- RuCo (space group P3m1): DFT (PBE) density of states within about 0.2 eV of the Fermi level 1.086 states/eV per atom, spin polarisation near the Fermi level -2.56 %, largest spin moment on one atom 1.407 μB
- ordered CuIn$_{0.5}$Al$_{0.5}$O$_{2}$ (space group P2/m): PBE0 computed band gap 3.28 eV
- CdGePSb (space group R3m): rev-vdW-DF2 volume 28.5 Å³/atom
- ScNbN$_{2}$I$_{2}$ (space group P$\bar{6}$m2), uniaxial strain ε = -1.5% along [0001]: r2SCAN meta-GGA computed band gap 0.00 eV
- body-centered cubic molybdenum: DFT (PBE) density of states within about 0.2 eV of the Fermi level 0.628 states/eV per atom, mean Fermi velocity 7.729 10⁵ m/s, shear modulus (Hill average) 117.0 GPa, Young's modulus (Hill average) 305.2 GPa, elastic constant C11 459.1 GPa, elastic constant C12 159.7 GPa; vs experiment: shear modulus 125.6 GPa (bcc, polycrystal, 298 K), Young's modulus 343 GPa (single crystal or bulk), C11 441 GPa (cubic, single crystal, 298 K, adiabatic), C12 172.7 GPa (single crystal)
- NiAs-type manganese monoxide (space group P6$_{3}$/mmc): PET-OMat-S (machine-learned potential) volume 11.6 Å³/atom; vs experiment: MnO (Fm-3m): volume 10.96 Å³/atom (diffraction)
- VFeSb (space group F$\bar{4}$3m), at the lattice parameters of NbFeSb: PET-OMat-S (machine-learned potential) longitudinal speed of sound in a polycrystal 4.678 km/s, transverse speed of sound in a polycrystal 2.448 km/s, elastic Debye temperature 313.1 K
- HfWTi$_{2}$O$_{8}$ (space group Pmmm): DFT (PBEsol) computed band gap 0.00 eV
- In$_{4}$GaAlN$_{6}$ (space group Cm), uniaxial strain ε = +1% along [001]: DFT (PBEsol) lattice constant a 12.44 Å, lattice constant b 3.386 Å, lattice constant c 8.217 Å, density 6.361 g/cm³, mean distance to the nearest neighbour 2.034 Å, shortest distance from N to its first shell of neighbours 1.922 Å
- orthorhombic ruthenium diboride: DFT (PBEsol) volume 8.8 Å³/atom; vs experiment: volume 8.97 Å³/atom (diffraction)
- AuCu$_{5}$Sn$_{6}$ (space group P$\bar{3}$m1), at p = 4 GPa: DFT (PBEsol) density of states within about 0.4 eV of the Fermi level 0.306 states/eV per atom
- MnFePd3Ni3 (space group Amm2): PET-OMat-S (machine-learned potential) bulk modulus 158 GPa
- Nb$_{2}$CSi (space group R$\bar{3}$m): PW91 density of states within about 0.2 eV of the Fermi level 0.675 states/eV per atom, mean Fermi velocity 4.822 10⁵ m/s
- rutile nickel(II) fluoride (space group P4$_{2}$/mnm), biaxial ε$_{∥}$ = -2.4%, (001) plane: LAK computed band gap 3.46 eV; vs experiment: unstrained NiF2 (P42/mnm): band gap 9.0 eV
- Y$_{2}$CuS$_{4}$ (space group I4/mmm): DFT (PBE) volume 20.3 Å³/atom
- ZrNiSi$_{2}$ (space group Pmn2$_{1}$), uniaxial strain ε = +1.5% along [001]: PET-OMat-S (machine-learned potential) energy relative to the unstrained cell 1.161 meV/atom, uniaxial stress, positive in tension 1.763 GPa
- Ta$_{3}$VO$_{10}$ (space group Pm), at p = 6 GPa: WC hole mass (harmonic mean over directions) 2.122 m_e
- La$_{3}$Ga$_{2}$Al$_{2}$Cl (space group Cm), uniaxial strain ε = -0.8% along [010]: MACE-MPA-0 (machine-learned potential) volume 24.7 Å³/atom
- MgPd$_{3}$ (space group Cmmm): AM05 density of states within about 0.2 eV of the Fermi level 0.684 states/eV per atom
- HfS$_{2}$O$_{6}$ (space group Pa$\bar{3}$): MACE-MPA-0 (machine-learned potential) bulk modulus 56 GPa
- hexagonal diamond silicon: PET-OMAD-S (machine-learned potential) elastic constant C44 41.03 GPa
- PbSn (space group F$\bar{4}$3m): DFT (PBEsol) volume 37.8 Å³/atom
- InTaO$_{2}$ (space group R$\bar{3}$m): DFT (PBEsol) volume 15.1 Å³/atom
- In4Cl3Br (space group P4/mmm): DFT (PBEsol) (remark: without LO-TO splitting) highest zone-center phonon frequency 163 cm-1